{"formula": "Lu₂GaAlO₆", "sg": "C2/m", "xc": "DFT (r2SCAN)", "average electron effective mass [m0]": 0.38}
{"formula": "ilmenite LiNbO₃", "xc": "MACE-MPA-0+D3(BJ) (machine-learned potential)", "mean atomic volume [Å³/atom]": 11.3, "observed": "volume 11.26 Å³/atom (diffraction)"}
{"formula": "Y2Pt2BiSb", "sg": "R3m", "case": "(11-20) surface, 9.4 Å film", "xc": "rVV10", "electron affinity χ [eV]": 3.84}
{"formula": "TiC", "case": "(001)-oriented slab, roughly 9 angstroms thick", "xc": "DFT (r2SCAN)", "workfunction [eV]": 4.49}
{"formula": "Ru₂CoCuAl₂", "sg": "Cmmm", "xc": "DFT (r2SCAN)", "total magnetic moment per atom [μ_B/atom]": 0.33}
{"formula": "GaP", "case": "(110) slab, t_film = 5.8 Å", "xc": "DFT-PBEsol", "VBM depth below vacuum [eV]": 5.39, "observed": "ionisation energy 6.01 eV ((110) face)"}
{"formula": "Ga₂AlPAs₂", "sg": "I4̄m2", "case": "(100) slab, t_film = 4.0 Å", "xc": "PW91", "remark": "doubtful: it includes the strain energy of another functional's geometry", "surface formation energy [J m-2]": 0.53}
{"formula": "CrB-type CaSi", "sg": "Cmcm", "case": "(100) surface, 6.7 Å film", "xc": "DFT-PBEsol", "workfunction [eV]": 3.54}
{"formula": "CaCu5-type LaNi₅", "sg": "P6/mmm", "xc": "DFT-PBE", "density of states within about 0.4 eV of the Fermi energy [states/eV per atom]": 1.114, "spin polarization P close to the Fermi level [%]": -18.85, "maximum local spin moment [Bohr magnetons]": 0.219}
{"formula": "Zn3CdS2Se2", "sg": "Pm", "xc": "DFT-PBEsol", "remark": "doubtful: it includes the strain energy of another functional's geometry", "mixing energy relative to Zn₂SSe and Cd₂SSe in the R3m structure [meV/atom]": 30.68}
{"formula": "AlAs", "xc": "r2SCAN+D3(BJ)", "calculated maximum gap around the Fermi energy [eV]": 1.816, "calculated HOMO-LUMO gap [eV]": 1.816, "observed": "band gap 2.16 eV (298 K)"}
{"formula": "HfPtSi2", "sg": "Pmc21", "case": "(010) surface, 13.6 Å film", "xc": "DFT-PBE", "surface formation energy [J m-2]": 2.41}
{"formula": "SnGe2N4", "sg": "Pm", "xc": "HSE06@PBE", "calculated maximum gap around the Fermi energy [eV]": 2.117, "calculated HOMO-LUMO gap [eV]": 2.117}
{"formula": "TiAg", "sg": "C2/m", "xc": "EAM (force field)", "mean atomic volume [Å³/atom]": 17.7, "observed": "TiAg (P4/mmm): volume 17.17 Å³/atom (diffraction)"}
{"formula": "Hf₂TiNb₃N₆", "sg": "P3m1", "case": "Se_N (site 1 of 6), substitution level 1/24", "xc": "DFT (r2SCAN)", "remark": "doubtful", "ΔE_sub [eV]": 5.69}
{"formula": "LiBC5", "sg": "Amm2", "case": "(010) surface, 11.5 Å film", "xc": "PET-OMAD-S (machine-learned potential)", "surface formation energy [J m-2]": 3.60}
{"formula": "NbVC", "sg": "P3m1", "xc": "PET-OMat-S (machine-learned potential)", "heat of formation [eV/atom]": -0.45}
{"formula": "L10 AuCu", "sg": "P4/mmm", "case": "(110) surface, 4.0 Å film", "xc": "DFT-PBE", "density of states within about 0.2 eV of the Fermi energy [states/eV per atom]": 0.336}
{"formula": "Ge₃Si₇", "sg": "Cm", "case": "Ga_Si (site 5 of 7), substitution level 1/21", "xc": "DFT-PBEsol", "a-axis length [Å]": 6.770, "b-axis length [Å]": 3.912, "c-axis lattice parameter [Å]": 16.02, "mean dopant–neighbour distance over the 4 closest atoms [Å]": 2.416, "change in cell volume per atom [%]": 0.500}
{"formula": "SrNi2Ge2", "sg": "I4/mmm", "case": "(100) surface, 8.3 Å film", "xc": "DFT-PBEsol", "density of states within about 0.2 eV of the Fermi energy [states/eV per atom]": 0.562}
{"formula": "BaAg₂S₂", "sg": "P3̄m1", "case": "(112̄0) slab, t_film = 4.4 Å", "xc": "HSE06@PBE", "calculated smallest direct gap [eV]": 2.267}
{"formula": "TiGeO₄", "sg": "Cmmm", "xc": "DFT-PBEsol", "calculated energy band gap [eV]": 1.25}
{"formula": "BiSb₃Se₃Te₃", "sg": "Cm", "xc": "DFT (r2SCAN)", "calculated smallest direct gap [eV]": 0.164}
{"formula": "HfZr₂Ni₃Sn₃", "sg": "Imm2", "xc": "DFT-PBE", "a-axis length [Å]": 4.341, "b-axis length [Å]": 13.02, "c-axis lattice parameter [Å]": 6.138, "D_calc [g/cm^3]": 8.550, "mean distance to the closest neighbouring atom [Å]": 2.650, "mean separation ⟨d⟩ between zirconium and its 4 closest neighbors [Å]": 2.663}